Simulation summary

LiFeF4 (space group Cmmm), +1.6% uniaxial strain parallel to [100]; HSE06 hybrid DFT; volume per atom: 11.2 Å^3/atom
CuIn2Sn2 (space group Fmm2); vdW-DF; volume per atom: 26.7 Å^3/atom
FeGa2 (space group Fddd); r2SCAN meta-GGA; volume per atom: 12.8 Å^3/atom
TlSbF4 (space group C2); WC; volume per atom: 18.9 Å^3/atom [experimental value: TlSbF4 (P21/c): volume 18.04 Å³/atom (diffraction)]
WS3 (space group Im-3); PET-OMAD-S (machine-learned potential); volume per atom: 18.5 Å^3/atom
Au2AgCoIn2 (space group C2); r2SCAN meta-GGA (remark: not the ground state; doubtful); volume per atom: 18.7 Å^3/atom
MgZrZn (space group P4/nmm); N12; volume per atom: 19.1 Å^3/atom
PtAl4Ge (space group P4/mmm); mBEEF; volume per atom: 17.6 Å^3/atom
Cu2ZnGeTe3Se (space group P1); SevenNet-l3i5 (machine-learned potential); volume per atom: 26.5 Å^3/atom
ordered Al1.5Ga0.5S2Te (space group Cm); SOGGA; volume per atom: 24.6 Å^3/atom
ordered Si0.25Sn0.25Ge0.5O2 (space group Imm2); PET-MAD-S 1.6 (machine-learned potential); volume per atom: 9.6 Å^3/atom
SrCr2F6 (space group P-31m); r2SCAN meta-GGA; volume per atom: 14.9 Å^3/atom